{"formula": "B2 RuTi", "sg": "Pm3̄m, cubic", "xc": "DFT (r2SCAN)", "bulk modulus [GPa]": 231}
{"formula": "tetragonal AuGaGeSe₄", "sg": "I4̄, tetragonal", "xc": "DFT (PBE)", "bulk modulus [GPa]": 33}
{"formula": "rhombohedral GeSi₁₃", "sg": "R3, rhombohedral", "xc": "GFN1-xTB (tight binding)", "bulk modulus [GPa]": 83}
{"formula": "PtMg2", "sg": "Fm-3m", "xc": "DFT (PBE)", "bulk modulus [GPa]": 70}
{"formula": "SnSi5C6", "sg": "P3m1", "xc": "MACE-MPA-0 (machine-learned potential)", "bulk modulus [GPa]": 194}
{"formula": "monoclinic Ge₆SSe₃Te₂", "sg": "Cm, monoclinic", "xc": "DFT (PBEsol)", "bulk modulus [GPa]": 46}
{"formula": "hexagonal yttrium phosphide", "sg": "P6₃/mmc, hexagonal", "xc": "DFT (PBEsol)", "bulk modulus [GPa]": 70}
{"formula": "cubic AgPb₃", "sg": "Pm3̄m, cubic", "xc": "MACE-MPA-0 (machine-learned potential)", "bulk modulus [GPa]": 41}
{"formula": "AlInGa2O6", "sg": "P-3m1", "xc": "SevenNet-0+D3(BJ) (machine-learned potential)", "bulk modulus [GPa]": 186}
{"formula": "Hg5S3Se2", "sg": "I-4m2", "xc": "PET-OMAD-S (machine-learned potential)", "bulk modulus [GPa]": 54}
{"formula": "tetragonal La₂AuCoSb₄", "sg": "P4̄m2, tetragonal", "xc": "PET-OMat-S (machine-learned potential)", "bulk modulus [GPa]": 63}
{"formula": "NaCl-type cesium fluoride", "xc": "DFT (PBEsol)", "bulk modulus [GPa]": 26, "experimental value": "bulk modulus 25 GPa"}
{"formula": "chalcopyrite-type zinc silicon phosphide", "xc": "DFT (r2SCAN)", "bulk modulus [GPa]": 94, "experimental value": "bulk modulus 97.5 GPa (powder)"}
{"formula": "trigonal ZnSiCS", "sg": "P3m1, trigonal", "xc": "MACE-MPA-0 (machine-learned potential)", "bulk modulus [GPa]": 111}
{"formula": "tetragonal GeSiO₄", "sg": "I4̄, tetragonal", "xc": "SevenNet-0 (machine-learned potential)", "bulk modulus [GPa]": 24}
{"formula": "In3Au2CuSn6", "sg": "P-3m1", "xc": "PET-OMat-S (machine-learned potential)", "bulk modulus [GPa]": 31}